Calculated properties

| Crystal | Space group | Case | Theory | Remark | Maximum zone-center phonon frequency (no LO-TO splitting) [cm⁻¹] | observed |
|---|---|---|---|---|---|---|
| NbTi3C4 | R-3m | - | GFN1-xTB (tight binding) | without LO-TO splitting | 621 | - |
| Ni3Zr | Pm-3m | - | EAM (force field) | without LO-TO splitting | 307 | - |
| NaInS2 | I-42d | - | PET-MAD-S 1.6 (machine-learned potential) | without LO-TO splitting | 335 | NaInS2 (rhombohedral layered, R-3m): highest zone-centre phonon = 293 cm⁻¹ (film, 300 K, Raman) |
| TiAsCl | P3m1 | +1% biaxial strain in the (0001) plane | PET-OMAD-S+D3(BJ) (machine-learned potential) | without LO-TO splitting | 303 | - |
| alpha-Sn | - | under 3 GPa pressure | RPBE | without LO-TO splitting | 187 | Sn (alpha (diamond cubic), Fd-3m): highest zone-centre phonon = 196.7 cm⁻¹ (film, 300 K, Raman mapping) |
| PbSeSn2Te2 | P3m1 | - | PBE | without LO-TO splitting | 139 | - |
| ordered Zn0.5Hg0.5S | P4/mmm | - | PBE | without LO-TO splitting | 279 | - |
| CuPt-type In0.5Ga0.5P | - | - | GFN1-xTB (tight binding) | without LO-TO splitting | 344 | In0.5Ga0.5P (alloy, F-43m): highest zone-centre phonon = 372 cm⁻¹ (infrared transmission) |
| zinc-blende AlP | F-43m | - | SevenNet-0 (machine-learned potential) | without LO-TO splitting | 381 | zone-centre TO phonon = 54.6 meV (300 K) |
| LiMg2Pt | Fm-3m | -1% biaxial strain in the (001) plane | PBE | without LO-TO splitting | 393 | - |
| Cd2S2SeZn | I-4m2 | (001)-plane biaxial strain: -0.5% | LDA | without LO-TO splitting | 313 | - |
| BiSbTe3 | - | two-dimensional crystal | RPBE | without LO-TO splitting | 162 | - |
| 4H-CSi | - | uniaxial strain ∥ [11-20]: -2% | GFN1-xTB (tight binding) | without LO-TO splitting | 766 | unstrained CSi (3-layer polytype, F-43m): highest zone-centre phonon = 795 cm⁻¹ (Raman) |
| CdGa2S4 | Fd-3m | - | PBEsol | without LO-TO splitting | 391 | CdGa2S4 (I-4): highest zone-centre phonon = 367 cm⁻¹ (infrared reflectivity) |
| MoTe2 | - | sheet, +2.4% uniaxial strain along a shortest lattice vector | PBE | without LO-TO splitting | 275 | - |
| GeSi9VW4 | I4mm | - | MACE-MPA-0 (machine-learned potential) | without LO-TO splitting | 405 | - |